Simulation summary

crystal; space group; system; experimental value; functional; result
spinel Al2HgSe4; -; -; -; PBE; "ν_VRH 0.325; vL (polycrystal) 4.081 km s⁻¹; transverse elastic wave velocity in the polycrystal 2.077 km s⁻¹; elastic Debye temperature θD 241.1 K"
ZnCd3Se4; P-43m; -; -; PBEsol+D3(BJ); "ν_VRH 0.370; vL (polycrystal) 3.802 km s⁻¹; transverse elastic wave velocity in the polycrystal 1.728 km s⁻¹; elastic Debye temperature θD 196.7 K"
zinc-blende gallium(III) phosphide; No. 216; -; Poisson's ratio = 0.31 (single crystal), Knoop hardness = 9.5 GPa, longitudinal speed of sound = 6.32 km/s (298 K), transverse speed of sound = 3.75 km/s, Debye temperature = 460 K (zincblende, 300 K); PBE; "ν_VRH 0.227; empirical-model Hv 7.732 GPa; vL (polycrystal) 6.008 km s⁻¹; transverse elastic wave velocity in the polycrystal 3.572 km s⁻¹; elastic Debye temperature θD 427.9 K"
lead zirconium oxide; No. 221; at 5 GPa; -; rVV10; "ν_VRH 0.296; vL (polycrystal) 6.041 km s⁻¹; transverse elastic wave velocity in the polycrystal 3.249 km s⁻¹; elastic Debye temperature θD 444.4 K"
cubic caesium cadmium bromide; -; -; -; PBEsol; "ν_VRH 0.301; vL (polycrystal) 3.130 km s⁻¹; transverse elastic wave velocity in the polycrystal 1.669 km s⁻¹; elastic Debye temperature θD 173.3 K"
Ru3Sb; No. 221; -; -; PBEsol; "ν_VRH 0.368; vL (polycrystal) 5.487 km s⁻¹; transverse elastic wave velocity in the polycrystal 2.504 km s⁻¹; elastic Debye temperature θD 341.7 K"
B3 magnesia; -; on the lattice of ZnO; unstrained MgO (rock salt, Fm-3m): Poisson's ratio = 0.18 (293 K); r2SCAN; ν_VRH 0.338
cubic sodium niobium oxide; -; -; -; PBEsol; "ν_VRH 0.265; vL (polycrystal) 8.734 km s⁻¹; transverse elastic wave velocity in the polycrystal 4.941 km s⁻¹; elastic Debye temperature θD 709.6 K"
Cs2HgS; No. 225; -; -; r2SCAN; "ν_VRH 0.294; vL (polycrystal) 2.249 km s⁻¹; transverse elastic wave velocity in the polycrystal 1.216 km s⁻¹; elastic Debye temperature θD 120.4 K"
cubic perovskite cesium trichlorocuprate(II); -; -; CsCuCl3 (hexagonal perovskite, high-temperature phase, P63/mmc): transverse speed of sound = 440 m/s (434 K, soft c44 mode, long-wavelength limit, just above Jahn-Teller transition, approximate, inelastic neutron scattering); PBE+D3; "ν_VRH 0.288; vL (polycrystal) 3.917 km s⁻¹; transverse elastic wave velocity in the polycrystal 2.137 km s⁻¹; elastic Debye temperature θD 244.1 K"
BaNb2O6Pb; No. 225; -; -; PBE; "ν_VRH 0.342; vL (polycrystal) 5.825 km s⁻¹; transverse elastic wave velocity in the polycrystal 2.855 km s⁻¹; elastic Debye temperature θD 398.1 K"
3C-elemental silver; -; -; Poisson's ratio = 0.37 (fcc, annealed), longitudinal speed of sound = 3.6 km/s (approximate), transverse speed of sound = 1590 m/s, or 1.59 km/s (from measured elastic properties), Debye temperature = 227 K (from the heat capacity); PBE; "ν_VRH 0.363; vL (polycrystal) 3.561 km s⁻¹; transverse elastic wave velocity in the polycrystal 1.652 km s⁻¹; elastic Debye temperature θD 212.1 K"